Calculated properties

formula & space group & system & method & remark & result & measured \\
\hline
InAuB2C2 & P-3m1 & - & rev-vdW-DF2 & - & density 8.553 g/cm³; mean distance to the nearest neighbour 2.019 Å; lattice constant a 2.811 Å; lattice constant c 10.14 Å; mean distance from the In site to its 12 nearest neighbours 2.958 Å & - \\
BaSrTi2O6 & P4/mmm & +2.4% biaxial strain in the (100) plane & PBEsol & - & volume 12.6 Å³/atom & - \\
ordered Sc$_{0.5}$In$_{0.5}$N & R-3m, no. 166 & -3% uniaxial strain parallel to [0001] & MACE-MPA-0 (machine-learned potential) & - & energy relative to the unstrained cell 8.595 meV/atom; uniaxial stress, positive in tension -7.663 GPa & - \\
LaCoSi$_2$O$_7$ & Cmme, no. 67 & - & PBE+U & - & magnetic moment 0.00 μB/atom & - \\
hafnium disulfide & P6$_3$mc, no. 186 & - & PBE+D3(BJ) & - & lattice constant a 3.602 Å; lattice constant c 11.66 Å; density 6.150 g/cm³; mean distance to the nearest neighbour 2.536 Å & HfS2 (P-3m1): density 6.03 g/cm³ \\
ordered AlP$_{0.25}$As$_{0.75}$ & Cm, no. 8 & - & rSCAN & doubtful & electron effective mass 0.32 m_e & - \\
Ac-Zn-Sn compound Ac$_2$ZnSn & Fm-3m, no. 225 & (001) in-plane biaxial strain of +1% & LDA & - & volume 30.2 Å³/atom & - \\
Ta$_3$VO$_{10}$ (tantalum vanadium oxide) & Amm2, no. 38 & (001) in-plane biaxial strain of +1.6% & HSEsol & - & calculated band gap 3.27 eV & - \\
fcc lanthanum & - & - & r2SCAN & - & elastic constant C44 14.03 GPa & C44 18 GPa (fcc, single crystal, 298 K, metastable fcc phase) \\
B1 silicon carbide & - & - & r2SCAN+D3(BJ) & - & density of states within about 0.2 eV of the Fermi level 0.082 states/eV per atom & - \\
TaVO5 & I4mm & at 4 GPa & PBEsol & - & volume 16.6 Å³/atom & TaVO5 (Pnma) at ambient pressure: volume 16.19 Å³/atom (diffraction) \\
InGaAlN$_3$ (indium gallium aluminum nitride) & Cm, no. 8 & - & PET-OMat-S (machine-learned potential) & without LO-TO splitting & highest zone-center phonon 710 cm-1 & - \\
NaBSe$_2$ & Cm, no. 8 & 5 GPa & optB88-vdW & - & density of states within about 0.2 eV of the Fermi level 0.363 states/eV per atom; mean Fermi velocity 2.941 10⁵ m/s & - \\
Au-Cu-In compound AuCu$_3$In$_4$ & P2/m, no. 10 & - & PBE & - & volume 20.5 Å³/atom & - \\
HfNb$_2$TiO$_8$ (hafnium niobium titanium oxide) & Cmm2, no. 35 & (010) in-plane biaxial strain of +4.5% & PBEsol & - & spin polarisation near the Fermi level 62.26 %; largest spin moment on one atom 0.763 μB; energy relative to the unstrained cell 66.97 meV/atom; mean in-plane stress, positive in tension 17.43 GPa & - \\
Cu6SeS5 & P3m1 & at 3 GPa & PBE & - & density of states within about 0.4 eV of the Fermi level 0.320 states/eV per atom & - \\
2H-WTe2 & P63/mmc & - & PBE & - & calculated smallest direct gap 1.009 eV & - \\
HfZrO4 & P21/c & - & r2SCAN & - & shortest distance from Zr to another atom 2.099 Å & - \\
GeSc4Te7 & P-3m1 & - & LDA & - & bulk modulus 36 GPa & - \\
Mn2TeSe & P3m1 & spins alternating (11-20) planes & PBE & doubtful: it includes the strain energy of another functional's geometry & energy relative to the ferromagnetic start -189.1 meV per Mn atom & - \\
BePbF$_4$ (beryllium lead fluoride) & Pnma, no. 62 & 1 GPa & LDA & - & calculated smallest direct gap 5.011 eV & - \\
ordered In$_{1.5}$Al$_{0.5}$O$_3$ & R3, no. 146 & - & SevenNet-l3i5 (machine-learned potential) & - & volume 12.0 Å³/atom & - \\
gallium telluride & - & 2D sheet, uniaxial ΔL/L$_0$ = +6% along the in-plane direction orthogonal to a shortest lattice vector & PBE & - & electron effective mass 0.11 m_e & - \\
Cu$_{2}$O$_{8}$SSe & Amm2, #38 & - & PBEsol & - & volume 11.4 Å³/atom & - \\